planar layered-hexagonal GaN, constrained flat, epitaxial constraint: wurtzite-phase (0001), biaxial strain +3% | DFT (LDA) (remark: not checked against measurements) | lattice constant a 3.247 Å | lattice constant c 4.749 Å
sphalerite-type AlN with Mg and V occupying 33.3% and 16.7% of the cation sublattice, respectively, unstressed, disorder represented by a single Al24Mg16V8N48 quasirandom cell | DFT (PBEsol) (remark: not checked against measurements) | lattice constant a 4.494 Å
wurtzite GaN with 16.7% Mg and 8.33% Nb on the cation sublattice, unstressed, disorder represented by a single Ga36Mg8Nb4N48 quasirandom cell | DFT (LDA) (remark: not checked against measurements) | lattice constant a 3.207 Å | lattice constant c 5.165 Å
zinc-blende GaN co-doped with 4.17% Mg on the cation sublattice and 4.17% O on the anion sublattice, unstressed, disorder represented by a single Ga46Mg2N46O2 quasirandom cell | r2SCAN+rVV10 (remark: not checked against measurements) | lattice constant a 4.496 Å
polar orthorhombic (Pca21) Hf0.5Zr0.5O2 with Y on 6.25% of the cation sites and compensating vacancies on 1.56% of the O sites, (001) film at +2% biaxial strain, one quasi-random Hf15Zr15Y2O63 cell | r2SCAN+rVV10 (remark: not checked against measurements) | lattice constant a 5.368 Å | lattice constant b 5.156 Å | lattice constant c 5.032 Å
polar orthorhombic (Pca21) HfO2 with In on 18.8% of the cation sites and compensating vacancies on 4.69% of the O sites, unstressed, disorder represented by a single Hf26In6O61 quasirandom cell | DFT (LDA) (remark: not checked against measurements) | lattice constant a 5.150 Å | lattice constant b 5.019 Å | lattice constant c 5.047 Å
Au5 K1 [P6/mmm] | DFT (r2SCAN) | lattice constant a 5.742 Å | lattice constant c 4.497 Å; vs measured: a = 5.663, c = 4.483 Å (diffraction)
Al0.67Sc0.33N, layered hexagonal, buckling suppressed by constraint, cation-site dopants Mg (8.33%) and Hf (8.33%), unstressed, disorder represented by a single Al24Sc16Hf4Mg4N48 quasirandom cell | DFT (PBEsol) (remark: not checked against measurements) | lattice constant a 3.491 Å | lattice constant c 4.340 Å
Be-substituted wurtzite ZnO (50% cation-site substitution), unstressed, disorder represented by a single Zn24Be24O48 quasirandom cell | r2SCAN+rVV10 (remark: not checked against measurements) | lattice constant a 2.959 Å | lattice constant c 4.779 Å
Mg-substituted rutile TiO2 (8-f.u. supercell, 1 Mg_Ti, 1 oxygen vacancy), (001) film, biaxial strain ε = 0%, minimum-energy configuration among those sampled, Cm space group, ideal rutile coordinates with a ≤ b | r2SCAN+rVV10 (remark: not checked against measurements) | lattice constant a 4.599 Å | lattice constant b 4.599 Å | lattice constant c 2.982 Å | volume per formula unit 31.53 Å³ | largest deviation of a cell angle from 90° 1.5 degrees
polar orthorhombic (Pca21) Hf0.5Zr0.5O2 with Al on 6.25% of the cation sites and compensating vacancies on 1.56% of the O sites, (001) film, ε_xx = ε_yy = -1%, single SQS cell (Hf15Zr15Al2O63) | DFT (PBEsol) (remark: not checked against measurements) | lattice constant a 5.178 Å | lattice constant b 4.964 Å | lattice constant c 5.075 Å
Al-substituted rutile TiO2 (12-f.u. supercell, 2 Al_Ti, 1 oxygen vacancy), single quasi-random cell, stress σ = 0, SG P1, a ≤ b (ideal rutile axes) | DFT (LDA) (remark: not checked against measurements) | lattice constant a 4.523 Å | lattice constant b 4.524 Å | lattice constant c 2.921 Å | volume per formula unit 29.87 Å³ | largest deviation of a cell angle from 90° 1.2 degrees
polar orthorhombic (Pca21) Hf0.5Zr0.5O2 with Y on 12.5% of the cation sites and compensating vacancies on 3.12% of the O sites, unstressed, disorder represented by a single Hf14Zr14Y4O62 quasirandom cell | DFT (LDA) | lattice constant a 5.195 Å | lattice constant b 5.036 Å | lattice constant c 5.077 Å
Al0.75Sc0.25N in the zinc blende structure with magnesium occupying 18.8% of the cation sites and compensating vacancies at 6.25% of the nitrogen sites, unstressed, disorder represented by a single Al27Sc12Mg9N45 quasirandom cell | DFT (LDA) (remark: not checked against measurements) | lattice constant a 4.545 Å
anatase TiO2, (101) film at -3% biaxial strain, space group C2/m, the ideal anatase cell's axes | DFT (PBEsol) (remark: not checked against measurements) | lattice constant a 3.834 Å | lattice constant b 3.657 Å | lattice constant c 9.452 Å | volume per formula unit 33.06 Å³ | largest deviation of a cell angle from 90° 3.8 degrees
Ce-alloyed anatase TiO2 with 1 Ce on the Ti sublattice per 16 formula units, stress-free, space group C2, the ideal anatase cell's axes a ≤ b | DFT (LDA) (remark: not checked against measurements) | lattice constant a 3.768 Å | lattice constant b 3.768 Å | lattice constant c 9.641 Å | volume per formula unit 34.23 Å³
wurtzite AlN with 12.5% Mg and 12.5% Ge on the cation sublattice, unstressed, disorder represented by a single Al36Mg6Ge6N48 quasirandom cell | r2SCAN+rVV10 (remark: not checked against measurements) | lattice constant a 3.137 Å | lattice constant c 5.026 Å
zinc blende GaN with Dy on 8.33% of the cation sites, stress-free, one quasi-random Ga44Dy4N48 cell | r2SCAN+rVV10 (remark: not checked against measurements) | lattice constant a 4.552 Å
GaN:Gd (41.7 cat%), layered hexagonal structure with the layers fixed flat, unstressed, disorder represented by a single Ga28Gd20N48 quasirandom cell | r2SCAN+rVV10 (remark: not checked against measurements) | lattice constant a 3.655 Å | lattice constant c 4.886 Å
superlattice of alternating rutile TiO2 and HfO2 layers in the (100) orientation, P2 structure, 1/3 cation layers per period, no external stress, axes as in undistorted rutile | DFT (LDA) (remark: not checked against measurements) | lattice constant a 4.729 Å | lattice constant b 4.727 Å | lattice constant c 3.156 Å | volume per formula unit 35.27 Å³ | largest deviation of a cell angle from 90° 0.8 degrees
zb-Al0.75Sc0.25N:La with La on 12.5% of cation sites, unstressed, disorder represented by a single Al30Sc12La6N48 quasirandom cell | r2SCAN+rVV10 (remark: not checked against measurements) | lattice constant a 4.627 Å
CsCl-type TiOs | DFT (r2SCAN) | lattice constant a 3.081 Å; vs measured: a = 3.077 Å (B2)
wurtzite AlN with Gd on 33.3% of the cation sites, (0001) film at 0% biaxial strain, one quasi-random Al32Gd16N48 cell | DFT (r2SCAN) (remark: not checked against measurements) | lattice constant a 3.356 Å | lattice constant c 5.247 Å
Pca21-phase ZrO2 doped with 6.25% Y and 3.12% Si (cation-site basis) and containing 1.56% compensating O vacancies (O-site basis), unstressed, disorder represented by a single Zr29Y2SiO63 quasirandom cell | r2SCAN+rVV10 (remark: not checked against measurements) | lattice constant a 5.270 Å | lattice constant b 5.078 Å | lattice constant c 5.103 Å